DFT results

Formula  Symmetry  Method  Heat of formation [eV/atom]  expt.
Y<sub>2</sub>Ti<sub>2</sub>O<sub>7</sub>  P2<sub>1</sub>, #4  r2SCAN meta-GGA  -3.65  Y2Ti2O7 (Fd-3m): formation enthalpy -3870 kJ/mol (powder, 298.15 K, oxide melt solution calorimetry)
NdZr<sub>3</sub>Ta<sub>2</sub>  P4/nmm, #129  r2SCAN meta-GGA  0.07  -